Computed values

Within PBEsol, MoTiGe$_{2}$Si$_{2}$ (C2) (+2.4% equibiaxial strain in (100)) is found to have an average DOS within approximately ±0.2 eV of the Fermi level of 0.446 states/eV per atom, an E$_{strained}$ − E$_{unstrained}$ of 16.33 meV atom⁻¹ and a mean in-plane normal stress in the tension-positive convention of 7.567 GPa.
MoWS$_{2}$Se$_{2}$ (P-6m2) ((0001) biaxial strain, ε$_{∥}$ = -4.5%, ε$_{⊥}$ = 0) was studied in HSE06@PBE, where its calculated band gap E$_{g}$ equals 1.23 eV. In the lab, MoWS2Se2 (alloy, P63/mmc) shows an optical gap of 1.74 eV (nanostructure, UV-Vis absorbance).
RuTaN$_{2}$ (P-6) (pressurized to 6 GPa) was studied in LDA, where its average DOS within approximately ±0.4 eV of the Fermi level equals 0.640 states/eV per atom.
Within PBE, SnBaO$_{2}$Se (P4/mmm) (constrained to the BaSnO$_{2}$S lattice) is found to have a mean distance to the closest neighbouring atom of 2.393 Å and a mean Se-site bond distance (CN = 2) of 2.531 Å.